First-principles data

Formula  Space group  Case  Theory  Result  lab value
tetragonal SrZnPdGe₂  I4̄m2, tetragonal  -  HSE06  energy of formation -0.61 eV/atom  -
orthorhombic Ba₄Pd₂CuAuP₄  Imm2, orthorhombic  -  PBEsol  density of states within about 0.4 eV of the Fermi level 0.327 states/eV per atom; shear modulus (Hill average) 36.35 GPa; Young's modulus (Hill average) 93.35 GPa; highest zone-centre vibration of the computed cell 290.6 cm⁻¹; energy of mixing from Ba2PdCuP2 and Ba2PdAuP2 in the P-6m2 structure -1.763 meV/atom; Poisson's ratio (Hill average) 0.284  -
monoclinic ZnMoO₄  -  (100) biaxial strain, ε = -1.5%  HSE06  volume 10.8 Å³/atom  unstrained ZnMoO4 (P-1): volume 14.27 Å³/atom (diffraction)
tetragonal VZnGa₂  P4/mmm, tetragonal  -  LDA  computed band gap 0.00 eV  -
ZnVO3  Cmcm  -  PBEsol  elastic Debye temperature 373.5 K  -
tetragonal Sc₂GaAlN₄  I4̄, tetragonal  -  MACE-MPA-0 (machine-learned potential)  energy of formation -1.24 eV/atom  -
Mo4SnPN2  P-6m2  -  AM05  volume 13.6 Å³/atom  -
monoclinic Mg₃CdO₂S₂  C2, monoclinic  -  PBEsol  mean electron mass 0.23 m_e  -
tetragonal Zr₃Zn₂Sn  P4/mmm, tetragonal  -  PBEsol  volume 19.0 Å³/atom  -
monoclinic Y₂Ag₂TeSe₃  Cm, monoclinic  -  WC  mean electron mass 0.31 m_e  -
tetragonal Co₂CuIn  P4/mmm, tetragonal  -  r2SCAN  density of states within about 0.4 eV of the Fermi level 0.614 states/eV per atom; spin polarisation near the Fermi level -50.38 %; highest zone-centre vibration of the computed cell 261.4 cm⁻¹; largest spin moment on one atom 1.807 μB  -
cubic V₆AgNi  Pm3̄, cubic  -  r²SCAN+SOC  volume 13.3 Å³/atom  -
InGaAl2N4  R-3m  +1% biaxial strain in the (0001) plane  r2SCAN  computed smallest direct gap 2.969 eV  -
trigonal Mo₂W₇  P3̄m1, trigonal  -  r2SCAN  volume 15.9 Å³/atom  -
TiTa2V3N6  P3m1  -  optB88-vdW  density of states within about 0.4 eV of the Fermi level 0.360 states/eV per atom  -
HgZn3TeS3  Cm  -  PBEsol  energy of formation -0.54 eV/atom  -